Q: What does HSE06 hybrid DFT give for Ti₂Rh (Fd3̄m, no. 227)?
A: The cell volume per atom is 15 Å³/atom.

Task: estimate the HSE06 hybrid DFT result for cobalt monoboride (CoB) (Pnma, no. 62) (-0.8% biaxial strain in the (001) plane).
Answer: cell volume per atom 7 Å³/atom
Measurements on unstrained CoB (Pnma) find a volume of 7.86 Å³/atom (diffraction).

Task: estimate the AM05 result for Pd₂Si₃ (P6₃/mmc, no. 194).
Answer: cell volume per atom 15 Å³/atom

Q: What does r2SCAN meta-GGA give for BaSrNi2Si2 (Imma)?
A: The cell volume per atom is 25 Å³/atom.

Task: estimate the HSEsol+SOC result for Zn₃Zr₂TiN₆ (C2/m, no. 12).
Answer: cell volume per atom 11 Å³/atom

Q: What does vdW-DF-cx give for MoRu₂Ni (P6̄m2, no. 187) (at 3 GPa)?
A: The cell volume per atom is 13 Å³/atom.

Task: estimate the DFT-LDA result for LiSr₂AsO (P4/mmm, no. 123).
Answer: cell volume per atom 20 Å³/atom

Task: estimate the optB88-vdW result for Mg₂ZrO₄ (C2/m, no. 12).
Answer: cell volume per atom 13 Å³/atom